DFT-HSE06 predicts that Sn substituting for Pb (Sn$_\text{Pb}$) in Na$_2$PbI$_4$ [Cmmm] (25% Sn) has a lattice constant a of 9.220 Å, a lattice constant b of 13.12 Å, a lattice constant c of 4.610 Å, a mean distance from the doped site to its 6 nearest neighbours of 3.198 Å and a change in volume per atom of -0.343 %. DFT-PBEsol predicts that Nb substituting for In (Nb$_\text{In}$) (site 1 of 2) in super-Cmcm indium antimonide (1 in 12) has a lattice constant a of 5.974 Å, a lattice constant b of 6.139 Å, a lattice constant c of 17.34 Å, a mean distance from the doped site to its 8 nearest neighbours of 3.058 Å and a change in volume per atom of -2.752 %. DFT-HSE06 predicts that FrK$_2$NbO$_4$ [I-42m] has a lattice constant a of 6.558 Å, a lattice constant c of 8.303 Å, a density of 4.261 g/cm³, a mean distance to the nearest neighbour of 2.230 Å and a mean distance from K to its 4 nearest neighbours of 2.658 Å. DFT-r2SCAN gives Cd substituting for Al (site 4 of 7) in Ti4ZnAl11 [P4mm] (9.09% Cd) a lattice constant a of 3.899 Å, a lattice constant c of 16.65 Å, a mean distance from the doped site to its 12 nearest neighbours of 2.849 Å and a change in volume per atom of 2.150 %. r2SCAN+D3(BJ) predicts that RaGa$_2$Br$_6$ [R3] has a lattice constant a of 7.189 Å, a lattice constant c of 22.30 Å, a density of 4.217 g/cm³, a mean distance to the nearest neighbour of 2.499 Å and a mean spacing of the layers of 7.433 Å. DFT-PBEsol gives Cu$_6$SnWSe$_8$ [I-4m2] a lattice constant a of 7.921 Å and a lattice constant c of 11.18 Å. r2SCAN+rVV10 gives Mg substituting for Hf (Mg$_\text{Hf}$) in hafnium triselenide [P2$_1$/m] (6.25% Mg) a lattice constant a of 5.408 Å, a lattice constant b of 3.717 Å, a lattice constant c of 9.515 Å and a change in volume per atom of 0.345 %. DFT-HSE06 gives As substituting for P (As$_\text{P}$) (site 4 of 5) in Ga$_4$Al$_6$P$_5$Sb$_5$ [Cm] (10% As) a lattice constant a of 33.68 Å, a lattice constant b of 4.120 Å, a lattice constant c of 7.149 Å, a mean distance from the doped site to its 4 nearest neighbours of 2.489 Å and a change in volume per atom of 0.580 %. DFT-r2SCAN predicts that Br substituting for O (Br$_\text{O}$) in β-beryllium oxide (1 in 32) has a lattice constant a of 4.681 Å, a lattice constant c of 2.720 Å, a mean distance from the doped site to its 4 nearest neighbours of 2.127 Å and a change in volume per atom of 4.776 %. DFT-r2SCAN gives stannite Cu$_2$HgSnSe$_4$ a lattice constant a of 5.866 Å and a lattice constant c of 11.48 Å. Measurements on it find a = 5.825 Å (tetragonal). DFT-r2SCAN gives Mg$_3$TiNi$_4$ [P4/mmm] a lattice constant a of 2.974 Å and a lattice constant c of 12.46 Å. DFT-r2SCAN gives Fe substituting for Si (Fe$_\text{Si}$) in Ir$_2$Si [Pnma] (1 in 8) a lattice constant a of 5.265 Å, a lattice constant b of 3.997 Å, a lattice constant c of 7.678 Å, a mean distance from the doped site to its 7 nearest neighbours of 2.533 Å and a change in volume per atom of 0.146 %. DFT-r2SCAN predicts that SrZnSb$_2$ [I4/mmm] has a lattice constant a of 4.395 Å, a lattice constant c of 23.20 Å, a density of 5.877 g/cm³, a mean distance to the nearest neighbour of 3.014 Å and a shortest distance between two atoms of 2.755 Å. DFT-r2SCAN predicts that Te substituting for S (Te$_\text{S}$) (site 5 of 5) in Mg$_2$Cd$_2$ZnS$_5$ [Imm2] (1 in 15) has a lattice constant a of 4.049 Å, a lattice constant b of 4.057 Å, a lattice constant c of 28.77 Å, a mean distance from the doped site to its 4 nearest neighbours of 2.741 Å and a change in volume per atom of 2.523 %. DFT-PBEsol gives Bi2O3 [P31c] a lattice constant a of 7.681 Å, a lattice constant c of 5.999 Å, a density of 10.10 g/cm³, a mean distance to the nearest neighbour of 2.149 Å and a mean distance from O to its 3 nearest neighbours of 2.297 Å. When Bi2O3 (bismite, P21/c) is measured, the density is 9 g/cm³. DFT-r2SCAN predicts that Au substituting for Zn (Au$_\text{Zn}$) (4-fold site) in Zn$_2$VO$_4$ [Imma] (1 in 8) has a lattice constant a of 6.113 Å, a lattice constant b of 5.897 Å, a lattice constant c of 8.473 Å, a mean distance from the doped site to its 4 nearest neighbours of 2.299 Å and a change in volume per atom of 3.325 %. DFT-r2SCAN gives SrHf$_{15}$C$_{16}$ [Im-3m] a lattice constant a of 9.351 Å. DFT-r2SCAN gives Ni substituting for Pt in Sr2PtPd3 [R-3m] (1 in 4) a lattice constant a of 5.559 Å, a lattice constant c of 13.40 Å, a mean distance from the doped site to its 6 nearest neighbours of 2.678 Å and a change in volume per atom of -0.934 %. DFT-r2SCAN predicts that Bi substituting for Ti (Bi$_\text{Ti}$) (site 1 of 3) in Ti$_3$NbAl$_2$N$_2$ [P3m1] (1 in 12) has a lattice constant a of 3.002 Å, a lattice constant c of 14.18 Å, a mean distance from the doped site to its 3 nearest neighbours of 2.678 Å and a change in volume per atom of 3.871 %. DFT-HSE06 gives Se substituting for Mg (Se$_\text{Mg}$) in magnesium metasilicate post-perovskite [Cmcm] (16.7% Se) a lattice constant a of 2.621 Å, a lattice constant b of 9.625 Å, a lattice constant c of 7.501 Å, a mean distance from the doped site to its 8 nearest neighbours of 2.492 Å and a change in volume per atom of 16.98 %. DFT-r2SCAN gives Sn substituting for As (Sn$_\text{As}$) (site 2 of 3) in In$_6$PAs$_5$ [R3] (1 in 20) a lattice constant a of 7.443 Å, a lattice constant c of 21.20 Å, a mean distance from the doped site to its 4 nearest neighbours of 2.745 Å and a change in volume per atom of 0.953 %. DFT-r2SCAN gives AcScTeO$_6$ [P312] a lattice constant a of 5.372 Å and a lattice constant c of 5.313 Å. DFT-r2SCAN gives stannite copper zinc silicon selenide a lattice constant a of 5.522 Å and a lattice constant c of 11.09 Å. r2SCAN+rVV10 predicts that CoTeBr [Cm] has a lattice constant a of 6.221 Å, a lattice constant b of 3.592 Å and a lattice constant c of 6.601 Å. DFT-HSE06 predicts that CaCu$_2$GeS$_4$ [I-42m] has a lattice constant a of 5.907 Å, a lattice constant c of 9.543 Å, a density of 3.671 g/cm³, a mean distance to the nearest neighbour of 2.320 Å and a shortest distance between two atoms of 2.219 Å. DFT-r2SCAN gives Y$_4$RhNi [C2/c] a lattice constant a of 8.849 Å, a lattice constant b of 13.28 Å, a lattice constant c of 6.331 Å, a density of 5.738 g/cm³, a mean distance to the nearest neighbour of 2.780 Å and a β of the conventional cell of 126.4 °. DFT-r2SCAN gives Hg substituting for Al in Ti3Co4Al [P4/mmm] (1 in 4) a lattice constant a of 4.193 Å, a lattice constant c of 5.930 Å, a mean distance from the doped site to its 8 nearest neighbours of 2.673 Å and a change in volume per atom of 1.379 %. DFT-r2SCAN gives W$_7$MoN$_8$ [P2] a lattice constant a of 5.698 Å, a lattice constant b of 4.940 Å and a lattice constant c of 6.450 Å. DFT-r2SCAN predicts that hexagonal LiO [P63/mmc] has a lattice constant a of 3.105 Å and a lattice constant c of 7.580 Å. Experiment gives LiO (P63/mmc) a = 3.183, c = 7.726 Å (diffraction). DFT-r2SCAN predicts that BaAuGe [P6$_3$/mmc] has a lattice constant a of 4.466 Å and a lattice constant c of 9.792 Å. DFT-r2SCAN gives Al$_6$AsSb$_5$ [Cm] a lattice constant a of 18.77 Å, a lattice constant b of 4.311 Å and a lattice constant c of 8.621 Å. DFT-r2SCAN predicts that Ni substituting for Pt (Ni$_\text{Pt}$) (11-fold site) in diplatinum silicide [P-62m] (5.56% Ni) has a lattice constant a of 6.442 Å, a lattice constant c of 3.600 Å, a mean distance from the doped site to its 11 nearest neighbours of 2.736 Å and a change in volume per atom of -0.920 %.